Computed values

SrPbNb2O6 in Fm-3m
functional: r2SCAN+rVV10
formation energy: -2.69 eV per atom

WCr2P3 in P-6m2, Pb(Cr) center, 1 in 8
functional: GGA-PBEsol
lattice constant a: 3.191 Å
lattice constant c: 9.261 Å
mean distance from the doped site to its 6 nearest neighbours: 2.593 Å
change in volume per atom: 7.083 %

ordered CuIn0.5Al0.5O2 in C2/m, (010)-oriented surface, 4.6 Å film
functional: vdW-DF-C09
electron affinity: 4.45 eV

2H-BaMnO3 in P63/mmc, (11-20) surface, 11.5 Å film
functional: GGA-PBEsol
remark: not the ground state; doubtful: it includes the strain energy of another functional's geometry
surface energy: 0.91 J/m²

InGa2Al2As5 in R3m
functional: PET-MAD-S 1.6+D3(BJ) (machine-learned potential)
volume: 23.6 Å³ per atom

Ga3NAs2 in Imm2, (100)-oriented surface, 5.6 Å film
functional: r2SCAN+D4
ionization energy: 5.40 eV

ordered Ga0.6Al0.4P0.2Sb0.4As0.4 in Cm
functional: PET-OMat-S (machine-learned potential)
formation energy: -0.28 eV per atom

HfSnS2Se2 in P2/m
functional: PBE+D3(BJ)
volume: 23.6 Å³ per atom

ordered MgGe0.5Si0.5O3 in R3, V(Ge)× center, 40-atom cell, from the pure elements
functional: LDA
remark: doubtful: it includes the strain energy of another functional's geometry
formation energy: 11.13 eV

cubic LuH2, V(H)× center, 24-atom cell
functional: r2SCAN+rVV10
density of states within about 0.4 eV of the Fermi level: 0.216 states/eV per atom

MnP-type PdSi in Pnma, (010) surface, 5.2 Å film
functional: GGA-PBEsol
work function: 4.65 eV

wurtzite MgSe in P63mc, (11-20) surface, 10.5 Å film
functional: HSE06@PBE
electron affinity: 3.08 eV

Pt4O4SeS3 in P3m1, sheet, 1 layer
functional: rVV10
formation energy: -0.29 eV per atom

NaLaScNbO6 in C2/m, Ba substituting for La, 1 in 4
functional: GGA-PBE
computed widest gap near the Fermi level: 3.050 eV
computed gap between filled and empty levels: 0.000 eV

HfTa2C3 in P-3m1, W(Ta) center, 1 in 8
functional: revTPSS
remark: doubtful: it includes the strain energy of another functional's geometry
substitution energy: 1.71 eV

Sc3In2N5 in C2/m
functional: PET-MAD-S 1.6 (machine-learned potential)
shear modulus (Hill average): 122.8 GPa
Young's modulus (Hill average): 305.2 GPa
Poisson's ratio (Hill average): 0.243
longitudinal speed of sound in a polycrystal: 7.697 km/s
transverse speed of sound in a polycrystal: 4.484 km/s
elastic Debye temperature: 650.1 K

PtZnGa2Al2 in R3m, (010)-oriented surface, 8.4 Å film
functional: GGA-PBEsol
density of states within about 0.2 eV of the Fermi level: 0.469 states/eV per atom

ordered Ba0.5Sr0.25Ca0.25TiO3 in I4/mmm
functional: BLYP
remark: doubtful
hole mass (harmonic mean over directions): 1.293 m_e

BiSbSTe2 in R3m, free-standing 2D crystal, 2 layers
functional: LDA
remark: doubtful
ionization energy: 6.02 eV

InAl3Ga2As6 in P3m1, C(As) center (site 2 of 6), 4.17% C
functional: GGA-PBEsol
remark: doubtful: the moment doesn't fit the electron count, so bands are partly filled on this k-mesh
net spin moment of the cell: 0.553 μB
largest spin moment on one atom: 0.041 μB

Na2MgSeS in I212121
functional: GGA-PBEsol
electron effective mass: 0.26 electron masses

Ir3Pd in Pm-3m
functional: LDA
volume: 13.9 Å³ per atom

dhcp Al
functional: EAM (force field)
volume: 16.7 Å³ per atom
experimental value: Al (Fm-3m): volume = 16.41 Å³/atom (diffraction)

Hf3Si3P8 in Imm2, P(i)× center, 28-atom cell, from the pure elements
functional: GGA-PBE
remark: doubtful: it includes the strain energy of another functional's geometry
formation energy: 1.30 eV